DFT results

DFT (PBEsol) run on Sc3BiO4Se2 (Amm2) finished: directionally averaged hole effective mass (harmonic mean) = 0.766 m0, frequency of the highest optical mode at Γ in the computed cell = 641.6 cm-1
Stillinger-Weber (force field) run on zinc-blende HgSe (No. 216), (1 1 0) facet, 10.9 Å film finished: surface energy γ = 0.53 J/m²
PET-OMat-S (machine-learned potential) run on fluorite-type AuIn2 finished: enthalpy of formation = -0.26 eV per atom; vs expt.: formation enthalpy = -0.26 eV/atom (298.15 K)
r²SCAN+rVV10 run on BN (No. 187), nanosheet, 4 layers (remark: doubtful) finished: out-of-plane distance between the outermost atoms = 9.819 Å
DFT (PBE) run on CdZnTe2 (No. 160), (11-20) facet, 6.8 Å film finished: ionization energy = 5.28 eV
rev-vdW-DF2 run on C15 SrPt2, substitutional Ta on the Sr site, 1 in 8 (remark: doubtful: it includes the strain energy of another functional's geometry) finished: substitutional energy = 3.32 eV
r²SCAN+D3(BJ) run on InGaNAs (No. 160), (11-20) facet, 3.7 Å film finished: theoretical VBM–CBM gap = 1.53 eV
DFT (PBEsol) run on InTe (No. 225), neutral N interstitial, 32-atom cell, Te-rich finished: defect formation energy = 1.87 eV
DFT (PBE) run on RhGe, (100) film, about 9 Å thick, with As for the outermost Ge finished: average distance from each atom to its closest neighbor = 2.451 Å, out-of-plane distance between the outermost atoms = 7.707 Å, nearest-neighbor distance between a substituted site and the rest of the film = 2.432 Å
DFT (PBE) run on LaY2BiSe4 (P4/mmm) finished: density of electronic states g(E) within roughly 0.4 eV on either side of the Fermi level = 0.525 states/eV per atom, frequency of the highest optical mode at Γ in the computed cell = 190.6 cm-1
PBE+D3(BJ) run on 1T-HfSe2 (P-3m1), P substituting for Se, 25% P finished: length of lattice vector a = 3.642 Å, unit-cell parameter c = 5.895 Å, mean distance between the dopant and its 3 nearest neighbours = 2.590 Å, atomic volume change ΔΩ/Ω_0 = -6.639 %
DFT-LDA run on NbMn (No. 166), (10-10) facet, 6.0 Å film (remark: doubtful) finished: theoretical VBM–CBM gap = 0.00 eV
DFT-LDA run on MoSSe (P-6m2) finished: theoretical width of the largest electronic gap close to E_F = 0.338 eV, theoretical gap between the highest occupied and lowest unoccupied levels = 0.338 eV; vs expt.: MoSSe (P3m1): optical gap = 1.68 eV (film, 1 layer, photoluminescence)
DFT-LDA run on SbBr3 (C2/m) finished: bulk modulus B_0 = 17 GPa
SCAN run on ScAlN2 (No. 123), (1 1 0) facet, 4.3 Å film finished: ionization energy = 3.62 eV
PBE+D3(BJ) run on Bi4S3Se3 (No. 12) finished: enthalpy of formation = -0.43 eV per atom